Calculated properties

According to HSE, Ba2SrCaTa2O9 (P-3m1) (remark: doubtful: it includes the strain energy of another functional's geometry) has a ΔH_mix relative to Ba3CaTa2O9 (P-3m1) and Sr3CaTa2O9 (P-3m1) of -4.543 meV/atom.
According to HSE, Mg2ZrPt4Ge (P4/mmm) has a near-Fermi-level density of states (DOS, window half-width ≈ 0.2 eV) of 0.481 states/eV per atom.
At the r²SCAN level, Be2PN3 (Cmc2_1) (ε_[001] = +0.75%, uniaxial) shows a lattice parameter a of 8.421 Å, a unit cell dimension b of 4.869 Å, a unit cell dimension c of 4.598 Å, a mass per unit volume of 3.207 g/cm3, an average nearest-neighbor distance ⟨d_NN⟩ of 1.661 Å and a shortest N–neighbor distance in the first coordination shell of 1.608 Å. In experiments on Be2PN3 (Cmc21), a = 8.461, b = 4.878, c = 4.569 Å (powder X-ray diffraction, on the paper's own axes).
At the r²SCAN level, HfZrNiS4 (hafnium zirconium nickel sulfide) (Cm) shows a Γ-point frequency of the computational cell's topmost phonon branch of 377.2 cm⁻¹ and a ΔH_mix relative to Zr2NiS4 (Cm) and Hf2NiS4 (Cm) of 3.316 meV/atom.
According to WC, intermetallic Mn3CrRu4 (Im-3m) has a near-Fermi-level density of states (DOS, window half-width ≈ 0.2 eV) of 0.821 states/eV per atom, a spin polarisation near the Fermi level of 28.72 % and a maximum local spin moment of 2.946 μ_B.
According to HISS, intermetallic VRuNi2 (P4/mmm) has a bulk modulus B_0 of 278 GPa.
According to GFN1-xTB (tight binding), AgCu2I4 (silver copper iodide) (P-42m) ((001) plane strained biaxially by +1.2%) has a lowest ω_opt(Γ) (< 0 if imaginary) of 45.05 cm⁻¹.
According to GGA-PBEsol, Al2BP3 (P3m1) (ε_[0001] = +3%, uniaxial) has a lowest ω_opt(Γ) (< 0 if imaginary) of 94.09 cm⁻¹, a direction-averaged lattice contribution to the thermal conductivity at 300 K of 31.94 W/(m·K), a κ_L perpendicular to c at 300 K of 32.16 W/(m·K), a c-axis phonon thermal conductivity κ_ph at T = 300 K of 31.50 W/(m·K) and an isotopically pure lattice thermal conductivity κ_pure at 300 K, averaged over x, y and z of 32.08 W/(m·K).
According to DFT-LDA, TiHfN2S (I4mm) ((001) plane strained biaxially by -0.5%) has a V/N of 17.5 A^3/atom.
At the HSE06+BSE level, Ti2HfGeO8 (P2/m) shows a binding energy of the lowest Q = 0 exciton of 0.411 eV and a n_BSE(589 nm) of 2.367.
At the SevenNet-0 (machine-learned potential) level, Ag3PdCu2Sn2 (Amm2) (remark: without LO-TO splitting) shows a maximum zone-center phonon frequency (no LO-TO splitting) of 168 cm⁻¹.
At the MACE-MPA-0 (machine-learned potential) level, CrNi2Pd (P4/mmm) shows an elastic stiffness constant C44 of 129.6 GPa, a ν_H of 0.261, an aggregate compressional wave velocity V_P of 5.757 km/s, a speed of sound (shear waves, polycrystal) of 3.273 km/s and a θ_D^el of 464.4 K.
According to PET-MAD-S 1.6 (machine-learned potential), YAgS2 (yttrium silver sulfide) (P-42_1m) has a heat of formation of -1.60 eV atom⁻¹.
According to r²SCAN, PbNbO3 (Pm-3m) has a ν_H of 0.415.
According to GGA-PBEsol, Tl2GeSeTe (P2_1/m) has a lowest ω_opt(Γ) (< 0 if imaginary) of 20.63 cm⁻¹.
According to MS-PBEl, intermetallic TaNbCu3Al3 (P4mm) has a near-Fermi-level density of states (DOS, window half-width ≈ 0.2 eV) of 0.515 states/eV per atom.
According to PBEsol+SOC, B19 RhMo (Pmma) has a V/N of 14.2 A^3/atom.
At the PBEsol+D3(BJ) level, ordered Sr0.25Ca0.75O (Pm-3m) ((001) plane strained biaxially by +3%) shows a calculated E_g^dir of 2.977 eV.
According to PET-OMat-S (machine-learned potential), intermetallic HfLiNi (I4mm) has a heat of formation of -0.09 eV atom⁻¹.
According to r²SCAN, AlSi (P21/m) has a mean bond length between the Al site and its 6 nearest neighbours of 2.664 Å.
According to r2SCAN+rVV10, TaOs3 (Pm-3m) has a near-Fermi-level density of states (DOS, window half-width ≈ 0.2 eV) of 0.963 states/eV per atom and a mean Fermi velocity ⟨v_F⟩ of 4.993 10⁵ m/s.
At the PET-OMat-S (machine-learned potential) level, ScAuAg (I4mm) shows an elastic stiffness constant C44 of 52.26 GPa and a ν_H of 0.315.
At the r²SCAN level, In4GaP2Sb3 (R3m) (-2% biaxial strain in the (0001) plane) shows a ΔE vs. the undeformed cell of 8.590 meV/atom and a ⟨σ_∥⟩ (tension positive) of -2.373 GPa.
According to BEEF-vdW, LiIrO2 (R-3m) (remark: doubtful: the result may have an error that comes from the set-up or the analysis) has a lowest ω_opt(Γ) (< 0 if imaginary) of 172.2 cm⁻¹.